{"compound": "Zr3Al", "space_group": "Pm-3m", "system": "at 4 GPa", "method": "DFT (PBEsol)", "volume per atom [A^3/atom]": 19.6, "experiment": "Zr3Al (Pm-3m) at ambient pressure: volume 21.18 Å³/atom (diffraction)"}